Simulation summary

Sc2SbTe (Pmma, orthorhombic), spin-orbit: if heavy by the bands' velocities (r2SCAN, with PBEsol's spin-orbit correction) => plasma energy in r2SCAN, with any correction for spin-orbit coupling 3.10 eV
NaPb2ReO6 (Pa-3, cubic) by r2SCAN => volume 14.6 Å³ per atom
KBe2AlO4 (P-3m1) by r2SCAN => computed least direct gap 5.14 eV
SrBeI4 (I4_1/a, tetragonal) by HSE06 => computed least direct gap 4.31 eV, computed band gap with spin-orbit coupling 3.85 eV
NaCu7Ti2Se8 (F-43m, cubic) by HSE06 => volume 21.5 Å³ per atom
Ca4CoHf5Ti5TaO28 (P1) by r2SCAN+rVV10 (remark: the magnetic order is undecided) => largest atomic moment 2.76 μB, magnetisation 0.09 T, lead of parallel spins over the best other order 0.0 meV per magnetic atom
Sc2O (Fd-3m) by r2SCAN => net magnetic moment 0.00 μB per atom
CaZr2CoNiBi2Sb (P3m1, trigonal), temperature: 300 by Boltzmann equation in PET-MAD, on a structure that the potential relaxed and DFT didn't => mean lattice thermal conductivity at 300 K by the Boltzmann equation in a learned potential 4.74 W/(m K), lattice thermal conductivity in its best direction at 300 K by the Boltzmann equation in a learned potential 5.80 W/(m K), lattice thermal conductivity in its worst direction at 300 K by the Boltzmann equation in a learned potential 2.62 W/(m K), ratio of the best direction's lattice thermal conductivity to the worst's at 300 K by the Boltzmann equation in a learned potential 2.22, mean lattice thermal conductivity with one isotope of each element at 300 K by the Boltzmann equation in a learned potential 4.79 W/(m K), mean width of the phonons, as a share of their frequency, at 300 K by the Boltzmann equation in a learned potential 0.70 %
Cu4SiS5 (I-4) by r2SCAN => formation energy -0.49 eV per atom
WFe2B2 (Cmmm, orthorhombic) by r2SCAN, with independent particles => film's extinction coefficient k at 193 nm 2.41, film's refractive index n at 193 nm 1.84, thickness for an optical density of 3 at 193 nm 44 nm
GeTe (germanium telluride) (P6_3mc, hexagonal) by r2SCAN's bands fitted to HSE06's (with spin-orbit coupling) => band gap of the bands used, in HSE06 with spin-orbit coupling, negative for an overlap -0.15 eV
Ca2Pb (dicalcium plumbide) (Pnma, orthorhombic), temperature: 600, carriers: electrons, doping: 19 by r2SCAN => computed band gap with spin-orbit coupling 0.19 eV [measured: Ca2Pb (Pnma): band gap 0.46 eV (temperature dependence of resistivity)]